Calculated properties

Ti5GeSi2 [I4/mcm]; r²SCAN; volume 15.6 Å³/atom
Ni13Fe3 [Im-3m]; r²SCAN; volume 10.8 Å³/atom
ordered Mg0.2Zn0.8S [I-4]; r²SCAN; volume 20.2 Å³/atom
CdBeSi2P4 [I-4]; HSE06; volume 18.9 Å³/atom
ScInTe3 [C2/m]; HSEsol; volume 32.3 Å³/atom
Tl9Hg2Cs [I41/amd]; r²SCAN; volume 32.1 Å³/atom
Ag4SO4Te [P213]; r²SCAN; volume 16.7 Å³/atom
Ta3LaSr2O11 [Immm]; r²SCAN; volume 14.3 Å³/atom; vs experiment: volume = 13.71 Å³/atom (diffraction)
CaSc2S4 [Pnma]; r²SCAN; volume 20.8 Å³/atom; vs experiment: volume = 20.63 Å³/atom (diffraction)
InCu2La2 [P4/mbm]; r²SCAN; volume 24.3 Å³/atom; vs experiment: volume = 24.39 Å³/atom (diffraction)
Al3PdTa2 [P63/mmc]; r²SCAN; volume 15.4 Å³/atom
ReAgO4 [I41/a]; r²SCAN; volume 13.9 Å³/atom; vs experiment: volume = 14.18 Å³/atom (297 K, diffraction)
trigonal Ti2C [R-3m], no spin; r²SCAN; volume 13.2 Å³/atom
Pd12Pr2As7 [P-3]; r²SCAN; volume 17.2 Å³/atom
GaCd2AgSe4 [Cm]; r2SCAN+rVV10; volume 26.4 Å³/atom
DyAgO2 [R-3m]; r²SCAN; volume 16.5 Å³/atom
Sc2CoCuSn2 [P3m1]; r²SCAN; volume 18.9 Å³/atom
NbMg2N3 [C2/c]; HSE06; volume 12.2 Å³/atom
Mo2ZnO7 [P21]; r²SCAN; volume 18.1 Å³/atom
SrBPO5 [P3121]; r²SCAN; volume 11.6 Å³/atom; vs experiment: volume = 11.75 Å³/atom (diffraction)
KYCu2P2 [P-3m1]; r2SCAN+rVV10; volume 19.8 Å³/atom
CoFe4Nd [P-6m2]; r²SCAN; volume 15.3 Å³/atom
Ba2PdCu [R3m]; r2SCAN+rVV10; volume 36.1 Å³/atom
Ti3O2 [R-3c]; r²SCAN; volume 11.1 Å³/atom